| formula | symmetry | functional | V/N [A^3/atom] | measured |
|---|---|---|---|---|
| HgCl₂ (mercury dichloride) | P-3m1, #164 | rev-vdW-DF2 | 26 | HgCl2 (Pnma): volume = 27.37 Å³/atom (diffraction) |
| K2TiSiO5 | Cmc21 | r2SCAN meta-GGA | 18 | - |